Crystal & Symmetry & Functional & Remark & Formation energy [eV per atom] & expt. \\
\hline
rutile O$_{2}$Sn & - & RPBE+D3 & - & -1.59 & formation enthalpy = -138.8 kcal/mol (rutile) \\
MoNb & Cmm2 & r2SCAN & - & -0.07 & - \\
Dy4Mn5Co3 & P63/mmc & PBE & - & -0.01 & - \\
Pb3Sn & R3m & PBE & - & 0.19 & - \\
CoFe$_{4}$Mn & Pm & PET-OMat-S (machine-learned potential) & - & 0.03 & - \\
B$_{6}$N$_{5}$P & R32 & r2SCAN & doubtful: it includes the strain energy of another functional's geometry & -0.88 & - \\
AlCu$_{6}$Ir & R$\bar{3}$m & rSCAN & doubtful: it includes the strain energy of another functional's geometry & 0.01 & - \\
In$_{2}$LuPt & P4/mmm & PBE & doubtful: it includes the strain energy of another functional's geometry & -0.53 & - \\
CaGa$_{2}$ & P6/mmm & MS2 & - & -0.48 & CaGa2 (P63/mmc): formation enthalpy = -116 kJ/mol (give or take 0.05, at 298 K, by liquid-gallium solution calorimetry) \\
AlAs$_{2}$Sc & P4/mmm & PBE & - & -0.71 & - \\
SmCr9Ga4C & I4/mcm & PBE & - & -0.02 & - \\
FeO$_{3}$Rh & Pnma & PBE+U & - & -1.33 & - \\